At the an estimate of Ce³⁺'s light (r2SCAN+U ΔSCF and a learned potential's force constants, scaled to measurement) level, thortveitite-type calcium pyroarsenate (remark: in a strongly distorted host) shows a predicted energy of the 5d–4f luminescence of Ce³⁺ of 3.55 eV.
According to an estimate of Ce³⁺'s light (PBEsol ΔSCF and a learned potential's force constants, scaled to measurement), monoclinic Sr2Mg(BO3)2 (space group C2/m, no. 12) has a predicted energy of the 5d–4f luminescence of Ce³⁺ of 2.85 eV.
According to an estimate of Ce³⁺'s light (r2SCAN+U ΔSCF and a learned potential's force constants, scaled to measurement), trigonal BaTa2O6 (barium metatantalate) (space group P-31m, no. 162) has a predicted energy of the 5d–4f luminescence of Ce³⁺ of 3.99 eV.
At the an estimate of Ce³⁺'s light (r2SCAN+U ΔSCF and a learned potential's force constants, scaled to measurement) level, CaMgGeO4 (space group Pnma) shows a predicted energy of the 5d–4f luminescence of Ce³⁺ of 2.86 eV.
At the an estimate of Ce³⁺'s light (r2SCAN+U ΔSCF and a learned potential's force constants, scaled to measurement) level, monoclinic Ba2P2S6 (barium hexathiohypodiphosphate) (space group P2_1/c, no. 14) shows a predicted energy of the 5d–4f luminescence of Ce³⁺ of 3.23 eV.
At the an estimate of Ce³⁺'s light (r2SCAN+U ΔSCF and a learned potential's force constants, scaled to measurement) level, triclinic Gd2Si2O7 (gadolinium pyrosilicate) (space group P-1, no. 2) shows a predicted energy of the 5d–4f luminescence of Ce³⁺ of 3.30 eV.
According to an estimate of Ce³⁺'s light (r2SCAN+U ΔSCF and a learned potential's force constants, scaled to measurement), rhombohedral Sr3(BO3)2 (strontium orthoborate) (space group R-3c, no. 167) has a predicted energy of the 5d–4f luminescence of Ce³⁺ of 3.09 eV.
At the an estimate of Ce³⁺'s light (r2SCAN+U ΔSCF and a learned potential's force constants, scaled to measurement) level, alpha-gadolinium metaborate shows a predicted energy of the 5d–4f luminescence of Ce³⁺ of 4.28 eV.